tetragonal niobium vanadium silicide NbV2Si (211) (#131) by r²SCAN → surface energy σ 2.29 J/m²
Mn2Au2O5 (C2/m) by r2SCAN+U → V/N 14.1 Å^3/atom
Sb (Imma) by r2SCAN+D4 → computed band gap 0.00 eV [observed: Sb (amorphous): band gap = 0.1 eV]
Heusler Co2FeIn (Fm-3m) by r²SCAN → highest magnetic moment on any atom 3.06 μ_B, magnetisation μ_0M 1.22 T, magnitude of the spin polarization at the Fermi level 44 %, FM stabilisation energy against the most favourable competing order 108 meV per magnetic atom
Ti2MoAs5 (C2/m) by r2SCAN+rVV10 → V/N 17.5 Å^3/atom
cubic bismuth oxide Bi2O3 (#227) by r²SCAN → ΔH_f -1.24 eV atom⁻¹ [observed: Bi2O3 (P21/c): formation enthalpy = -573.9 kJ/mol]
rhombohedral titanium manganese aluminum germanide Ti3Mn6Al2Ge2 (#166) by GGA-PBEsol → ΔH_f -0.33 eV atom⁻¹
CuAlSn2P4 (I-42m) by r2SCAN+rVV10 → ΔH_f -0.27 eV atom⁻¹
cubic Nb-Mn-Ru compound Nb12Mn3Ru (#221) by r²SCAN → ΔH_f -0.01 eV atom⁻¹
Cr3Co2SiC (Fd-3m) by GGA-PBEsol → B_0 282 GPa
orthorhombic molybdenum chromium carbide MoCrC (#33) by r²SCAN → B_0 214 GPa
LiMgMn3Si8B48 (Pm) by r²SCAN → formation energy with respect to competing phases 37 meV per atom, DOS at E_F 0.09 per eV per atom
monoclinic Ni-Zn-Al compound NiZn2Al (#6) by r²SCAN → ΔH_f -0.29 eV atom⁻¹
orthorhombic Mn-Fe compound Mn3Fe (110) (#71) by r²SCAN → surface energy σ 2.14 J/m²
monoclinic scandium titanium oxide ScTi2O5 (#9) by r2SCAN+U → highest magnetic moment on any atom 0.62 μ_B, magnetisation μ_0M 0.13 T, FM stabilisation energy against the most favourable competing order 1 meV per magnetic atom
orthorhombic CsAsO3 (#57) by r²SCAN → B_0 22 GPa
monoclinic calcium manganese oxide Ca2Mn3O8 (#12) by derived from a Pourbaix diagram (r2SCAN+U, with tabulated energies of ions and oxides) → maximum aqueous decomposition free energy per manganese atom between 0.6 and 1.5 V at pH 14 0.44 eV
monoclinic chromium iron arsenide CrFe3As3 (#11) by r2SCAN+rVV10 → ΔH_f -0.13 eV atom⁻¹
Ni3AlH (Pm-3m), (211) surface, no spin by r²SCAN → surface energy σ 2.30 J/m²
rhombohedral cadmium tin bromide CdSnBr6 (#148) by GW (G0W0 from HSE06) → computed band gap 2.83 eV
hexagonal Mo-Mn-Ru compound MoMnRu6 (20-21) (#187) by r2SCAN+rVV10 → surface energy σ 3.21 J/m²
hexagonal La2Be2GeSi (20-23) (#187) by r²SCAN → surface energy σ 1.27 J/m²
pyrochlore Gd2Hf2O7 (211) by r²SCAN → surface energy σ 1.87 J/m²
chalcopyrite ZnGeP2 (#122) by r2SCAN+rVV10 → density ρ 4.21 g/cm³, formation energy with respect to competing phases -46 meV per atom, cohesive energy per atom 3.49 eV atom⁻¹ [observed: density = 4.17 g/cm³ (chalcopyrite)]